| Formula | Space group | System | Functional | Remark | Result | experiment |
|---|---|---|---|---|---|---|
| Ti2Nb3N5 (titanium niobium nitride) | P-6m2 | -0.8% biaxial strain in the (0001) plane | DFT-LDA | - | relative change in the (0001) interplanar spacing 0.272 % | - |
| K6CTe | P-6m2 | - | MACE-MPA-0 (machine-learned potential) | - | atomic volume 40.6 A^3/atom | - |
| wurtzite SiC | - | +1.2% biaxial strain in the (10-10) plane | AM05 | without LO-TO splitting | top zone-centre optical mode 810 1/cm | unstrained SiC (3C (zinc blende), F-43m): highest zone-centre phonon = 797.5 cm⁻¹ (292 K, FTIR reflectance) |
| Ru-Cu-Nb compound RuCuNb2 | P4/mmm | - | DFT (PBEsol) | - | calculated bandgap energy 0.00 eV | - |
| InAlAsBi | R3m | - | WC | - | formation energy per atom -0.09 eV/atom | - |
| μ-Ta7Fe6 | - | +0.8% biaxial strain in the (0001) plane | DFT (PBEsol) | - | density of electronic states g(E) within roughly 0.4 eV on either side of the Fermi level 1.099 states/eV per atom; spin polarization near E_F -13.30 %; maximum site-projected spin moment 1.145 μB; energy relative to the unstrained structure 2.336 meV atom⁻¹; average in-plane stress (σ_xx + σ_yy)/2 (tensile > 0) 3.131 GPa | - |
| cubic KNbO3 | - | -0.8% uniaxial strain along [111] | DFT (PBEsol) | - | calculated E_g^dir 2.099 eV | - |
| Mo-Ir compound Mo3Ir | Pmm2 | - | LAK | - | calculated bandgap energy 0.00 eV | Mo3Ir (Pm-3n): band gap = 0 eV (a metal, no gap) |
| Ni15Al4Ge (nickel aluminum germanide) | P4/mmm | +2.25% shear strain between [110] and [001] | CHGNet 0.3.0 (machine-learned potential) | - | energy relative to the unstrained structure 1.071 meV atom⁻¹; shear stress σ_s 1.404 GPa | - |
| SnMgGe2N4 | Cm | -1.2% biaxial strain in the (001) plane | DFT (PBEsol) | - | calculated bandgap energy 0.70 eV | - |
| AgLaNCl | R3m | - | r2SCAN+D3(BJ) | - | calculated bandgap energy 2.03 eV | - |
| fluorite TiO2 | Fm-3m | - | LDA (VWN) | - | harmonic mean of the directional hole effective masses 0.575 m₀ | TiO2 (anatase, I41/amd): hole mass = 0.8 m_e |
| GeH2 | P4_32_12 | +2.25% shear strain between [100] and [001] | HSE06@PBE | - | calculated E_g^dir 1.995 eV | - |
| CdTi4P4S | I4/mmm | - | MACE-MPA-0 (machine-learned potential) | - | compression modulus 64 GPa | - |
| ordered Zr0.5Hf0.5O2 | P2_1/m | - | SevenNet-l3i5 (machine-learned potential) | - | formation energy per atom -3.43 eV/atom | - |
| Bi2InSbTe6 | - | atomically thin sheet | PBEsol+D3 | - | calculated bandgap energy 0.56 eV | - |